Calculated properties

| formula | space group | system | theory | remark | result | lab value |
|---|---|---|---|---|---|---|
| Li2HgSnSe4 | I-42m, no. 121 | - | r2SCAN+rVV10 | - | E_form -0.79 eV atom⁻¹ | - |
| Rh2Te3(01-12) slab | R-3c, no. 167 | - | r2SCAN | - | WF 4.70 eV | - |
| 1T-VSe2 | P-3m1 | - | r2SCAN+rVV10 | - | volume 20.5 Å³/atom | - |
| Ca5MgO6(10-1) slab | C2/m, no. 12 | - | r2SCAN+rVV10 | - | surface formation energy 0.93 J/m² | - |
| CaLaN4 | P4/mmm, no. 123 | - | r2SCAN | - | total magnetic moment per atom 0.00 μB per atom | - |
| rhombohedral LaAlO3 | - | - | r2SCAN | - | G 110 GPa; Young's modulus 280 GPa | - |
| La4AsTe3 | Cmmm | - | r2SCAN+rVV10, for its lowest face | - | surface energy 0.65 J/m²; WF 2.80 eV | - |
| Co2TiSi | Fm-3m, no. 225 | - | r2SCAN | - | rms Fermi velocity 4.48 10⁵ m/s; plasma frequency for light polarized along a 2.99 eV; plasma frequency along the b axis 2.99 eV; plasma energy along the c direction 2.99 eV | - |
| MnTi15S32 | R-3m, no. 166 | - | r2SCANh | the magnetic order is undecided | max. atomic moment 3.19 Bohr magnetons; saturation magnetisation μ_0M_s 0.04 T | - |
| Cd4BeTe5 | I-4, no. 82 | wavelength: 450, thickness: 1000, diameter: 30, bias: 2, gap: HSE06, bands: semilocal | a photodiode's simulation (drift-diffusion, with HSE06's gap and AMSET on r2SCAN's bands) | - | photodetector bandwidth 27.08 GHz; QE at 450 nm 100 %; bandwidth × quantum efficiency 27.08 GHz; saturation current density J_sat 2412.9 A/cm² | - |
| SbF5 | C2/c | (100) surface | r2SCAN+rVV10 | - | surface formation energy 0.14 J/m² | - |
| Ba7HgAl16O32 | P1, no. 1 | - | r2SCAN | - | G 42 GPa; Young's modulus 107 GPa | - |
| SrTa2O6 | Imma | - | r2SCAN | - | calculated density 6.33 g/cc; cohesive energy of the solid 7.00 eV atom⁻¹ | - |
| MoAs2 | C2/m, no. 12 | spin-restricted | r2SCAN+rVV10 | - | calculated density 8.10 g/cc; cohesive energy of the solid 4.34 eV atom⁻¹; Fermi-level density of states 0.306 per eV per atom | - |
| LaPr3Ga4O12 | Pm, no. 6 | - | HSE06 | - | volume 11.7 Å³/atom | - |
| ZrSe2 | P-3m1, no. 164 | - | HSE06+D3 | - | volume 23.8 Å³/atom | - |
| LaCu4 | I-4m2, no. 119 | - | PBEsol | - | E_form -0.13 eV atom⁻¹ | - |
| Cd5ZnO6 | C2/m, no. 12 | Ge_i | the study of a defect (r2SCAN, against HSE06's band edges) | - | ΔHf of the defect at EF = E_VBM + Eg/2 in its most favorable growth limit -1.26 eV; formation energy of the interstitial with the Fermi level at midgap, referenced to the pure element -2.19 eV | - |
| K2Si4O9 | P-1, no. 2 | - | HSE06 | - | theoretical Eg^dir 6.36 eV | - |
| CdI2(102) slab | I-42d, no. 122 | - | r2SCAN+rVV10 | - | surface formation energy 0.30 J/m² | - |
| In2O3 | C2/m | no spin | r2SCAN | - | volume 13.2 Å³/atom | In2O3 (R-3c): volume = 12.61 Å³/atom (diffraction) |
| L10-ordered FeAu | - | - | r2SCAN | - | calculated density 13.93 g/cc; energy relative to competing phases 111 meV atom⁻¹; cohesive energy of the solid 3.93 eV atom⁻¹; Fermi-level density of states 0.53 per eV per atom | - |
| TiSb2(110) slab | I4/mcm, no. 140 | - | r2SCAN | - | WF 4.97 eV | - |
| Sn(CO3)2 | R-3, no. 148 | - | r2SCAN+rVV10 | - | calculated density 3.92 g/cc; energy relative to competing phases 50 meV atom⁻¹; cohesive energy of the solid 5.52 eV atom⁻¹ | - |